Computed values

We ran HSE06@PBE on AlGa<sub>5</sub>N<sub>6</sub> (P31m, No. 157) (biaxially strained by +1.5% in the (0001) plane) and found that its calculated band gap is 3.4 eV.
We ran GGA-PBEsol on GaInAs<sub>2</sub> (P3m1, No. 156) (+1.6% biaxial strain in (0001), no Poisson relaxation) and found that its energy relative to the unstrained cell is 5.660 meV/atom and its mean in-plane stress, positive in tension is 2.149 GPa.
When monoclinic hafnium dioxide is calculated with r²SCAN, the density is 10.24 g/cm³, the mean distance to the nearest neighbour is 2.066 Å, the lattice constant a is 5.093 Å, the lattice constant b is 5.159 Å, the lattice constant c is 5.270 Å and the β of the conventional cell is 99.48 °. As measured, it has a density of 10.3 g/cm³ (monoclinic, powder) and a = 5.117, b = 5.175, c = 5.291 Å (on the paper's own axes).
When SnPdAg<sub>2</sub> (Pm, No. 6) is calculated with WC, the density of states within about 0.2 eV of the Fermi level is 0.370 states/eV per atom.
When lonsdaleite (carbon) (P6<sub>3</sub>/mmc, No. 194) (under 8 GPa pressure) is calculated with DFT-LDA, the volume is 6 Å³/atom. In the lab, C (P63/mmc) at ambient pressure shows a volume of 5.66 Å³/atom (diffraction).
When MgFBr (P6<sub>3</sub>/mmc, No. 194) (+2.4% [1-100] uniaxial strain) is calculated with optB88-vdW, the hole mass (harmonic mean over directions) is 1.706 m_e, the energy relative to the unstrained cell is -2.147 meV/atom and the uniaxial stress, positive in tension is -0.011 GPa.
When a sheet of Ga2SeTe2 is calculated with DFT-LDA, the density of states within about 0.2 eV of the Fermi level is 0.365 states/eV per atom.
When Sn<sub>5</sub>SiGe<sub>6</sub> (P31m, No. 157) (under +4.5% shear between [1-100] and [11-20]) is calculated with PET-OMAD-S (machine-learned potential), the energy relative to the unstrained cell is 4.390 meV/atom and the shear stress is 1.153 GPa.
We ran GGA-PBE on TiSi2C3 (P3m1) (+3% uniaxial strain along [0001], other dimensions held) and found that its mean distance to the nearest neighbour is 1.946 Å, its shortest distance from C to its first shell of neighbours is 1.911 Å and its longest distance from C to its first shell of neighbours is 2.149 Å.
We ran GW (G0W0 from PBE) on AlGaScN<sub>3</sub> (Imm2, No. 44) and found that its calculated smallest direct gap is 3.244 eV.
When a sheet of Sn<sub>3</sub>Se<sub>5</sub>S (+1% in-plane biaxial strain) is calculated with HSE06@PBE, the calculated smallest direct gap is 1.908 eV.
We ran MACE-MPA-0 (machine-learned potential) on TiTaRuCo5 (Pmm2) (-1% biaxial strain in the (100) plane) and found that its volume is 12 Å³/atom.